First-principles data

When monoclinic BaP₈ (space group C2/m) is calculated with HSE06, the HSE06 band gap is 0.00 eV.
We ran HSE06 on trigonal KSrCl₃ (space group P3m1) and found that its formation energy per atom is -2.4 eV per atom.
When tetragonal Li₂SrSb₂ (space group I4/mmm) is calculated with r2SCAN, the mass per unit volume is 4.48 g/cm³, the energy relative to competing phases is 13 meV per atom, the cohesion energy is 2.89 eV per atom and the density of states at the Fermi level is 0.10 per eV per atom.
We ran PET-MAD, anharmonic (SCPH), on a structure that the potential relaxed and DFT didn't on BeZn2P2 (space group P42/nmc) (temperature: 300) and found that its lowest static phonon frequency in the supercell at room temperature (SCPH, machine-learned potential) is -45 cm^-1, its lowest static phonon frequency among unit-cell-doubling modes at room temperature from SCPH using a machine-learning interatomic potential is -39 cm^-1, its lowest static optical phonon frequency at Γ, if that mode is polar (SCPH, ML potential, 300 K) is -45 cm^-1 and its degree of anharmonicity at room temperature with zero-point vibrations included (SCPH, ML potential) is 0.32.
We ran r²SCAN+rVV10 on KLi4Sb4 (space group Immm) and found that its formation energy per atom is -0.5 eV per atom.
When cubic NiCd₄ (space group Im-3m) is calculated with r2SCAN, the formation energy per atom is 0.0 eV per atom.
When CaLaRuZn4 (space group P4/nmm) is calculated with r²SCAN+rVV10, the principal component of the electric field gradient at the lanthanum nucleus is 15.60 10²¹ V/m², the field-gradient asymmetry (V_xx − V_yy)/V_zz at the La nucleus is 0.00, the highest ¹³⁹La NQR frequency is 16.65 MHz and the ¹³⁹La QCC is 77.70 MHz.
When orthorhombic BaCa₂PtAu₃ (space group Imm2) is calculated with PBE, the V/N is 26 A^3/atom.
When orthorhombic NaGaS₂ (space group Pna2₁) is calculated with r2SCAN (remark: without LO-TO splitting), the ω_max(Γ) is 395 cm^-1.
We ran r²SCAN+rVV10 on rhombohedral CaAgI₃ (space group R-3c) and found that its net magnetic moment μ is 0.0 Bohr magnetons per atom.
When Pb2(BO3)Br (space group P321) is calculated with HSE06, the calculated bandgap energy is 4.3 eV. Experimentally, it has a band gap of 3.33 eV (UV absorption edge).
When BiGa2Se4 (space group P4/nnc) is calculated with r²SCAN, of the electrons alone, at long wavelengths, the birefringence is 0.066 and the refraction index is 2.829.
When cubic Mo₃Sb (space group Pm-3n) is calculated with PBE, the net magnetic moment μ is 0.0 Bohr magnetons per atom.
When tetragonal magnesium thiogallate (space group I-4) is calculated with r²SCAN+rVV10, the ω_max(Γ) without LO-TO splitting is 376 cm^-1, the ν (strongest Raman line) is 218 cm^-1, the Raman scattering efficiency of the strongest peak above 50 cm⁻¹ is 871.1 10⁻⁹ per cm and steradian, the total Raman dS/dΩ (non-LO modes with ω > 50 cm⁻¹) is 1473.6 10⁻⁹ per cm and steradian and the integrated intensity of the strongest Raman peak relative to the total above 50 cm⁻¹ (LO modes excluded) is 59 %.
When monoclinic CaTaO₃(OH) (space group P2₁) is calculated with PBEsol, the net magnetic moment μ is 0.0 Bohr magnetons per atom.
We ran r²SCAN+rVV10 on tetragonal KSrBiBr₂ (space group P4/nmm) and found that its mass per unit volume is 5.03 g/cm³, its energy relative to competing phases is 44 meV per atom, its cohesion energy is 3.36 eV per atom and its density of states at the Fermi level is 0.07 per eV per atom.
When orthorhombic LuB₃O₆ (space group Ibam) is calculated with r²SCAN+rVV10, the mass per unit volume is 5.35 g/cm³, the energy relative to competing phases is 39 meV per atom and the cohesion energy is 7.04 eV per atom.
We ran r²SCAN+rVV10 on monoclinic In₂HSe₃I (space group Cm) and found that its V/N is 29 A^3/atom.
We ran PBEsol, Reuss's bound at 300 K on rhombohedral SrTaN₂ (space group R-3m) and found that its bulk modulus in the Reuss approximation at room temperature calculated with the PBEsol functional is 187.6 GPa.
When La2W3O12 (space group C2/c) is calculated with r2SCAN, the static relative permittivity is 11.
When monoclinic Ni₂TaTe₂ (space group C2/m) is calculated with r²SCAN+rVV10, the V/N is 19 A^3/atom. In the lab, Ni2TaTe2 (Pnma) shows a volume of 19.68 Å³/atom (diffraction).
We ran r2SCAN on cubic La₄PSe₃ (space group Pm-3m) and found that its line resistivity at 8 nm linewidth and 300 K (square cross-section, r2SCAN) is 35.5 μΩ·cm.
When cubic Na₁₆PdO₇ (space group Fm-3m) (gap: G0W0, wavelength: 589, thickness: 500) is calculated with r²SCAN with independent particles and G0W0's gap, where absorption reaches 1 per μm (remark: by direct transitions alone, 0.10 eV above the indirect gap), the threshold energy hν for an absorption coefficient of 1 per micron is 2.94 eV.
When hexagonal aluminum nitride (space group P6₃/mmc) is calculated with HSE06, the calculated bandgap energy is 6.3 eV. In experiments on AlN (P63mc), the band gap is 6.1 eV.
When tetragonal LiAl₃ (space group I4/mmm) is calculated with r2SCAN, the mass per unit volume is 2.27 g/cm³, the energy relative to competing phases is 32 meV per atom, the cohesion energy is 3.15 eV per atom and the density of states at the Fermi level is 0.31 per eV per atom.
We ran r2SCAN on ScRh3B2 (space group C2/c) and found that its ω_max(Γ) without LO-TO splitting is 691 cm^-1, its lowest optic-mode frequency ω_opt,min is 42 cm^-1 and its ν(Sc) for oscillation in unison with its own images is 161 cm^-1.
When cubic PtGeSe (space group P2₁3) is calculated with HSE06, the calculated bandgap energy is 1.1 eV.
When orthorhombic BaZr₂SbTe₅ (space group Imm2) is calculated with r²SCAN+rVV10, the net magnetic moment μ is 0.0 Bohr magnetons per atom.
We ran r²SCAN+rVV10 on Rb2MgSiSe4 (space group Fddd) and found that its mass per unit volume is 3.61 g/cm³, its energy relative to competing phases is -10 meV per atom and its cohesion energy is 3.63 eV per atom.
When hexagonal SrCdO₂ (space group P6₃mc) is calculated with r2SCAN, the calculated Kane energy at the minimum direct band gap is 2.90 eV and the calculated absorption onset relative to the band gap is 0.07 eV.
When cubic Cs₂CeI₆ (space group Fm-3m) is calculated with r²SCAN+rVV10, the calculated bandgap energy is 0.9 eV.
When tetragonal RuZnSn₄ (space group I4/mcm) is calculated with r2SCAN, the mean absorption cross section per unit volume of a small sphere in water at wavelengths from 700 to 1350 nm is 2.2 μm² per μm³ and the mean absorption cross section per unit volume of a small sphere in water at wavelengths from 400 to 700 nm is 7.4 μm² per μm³.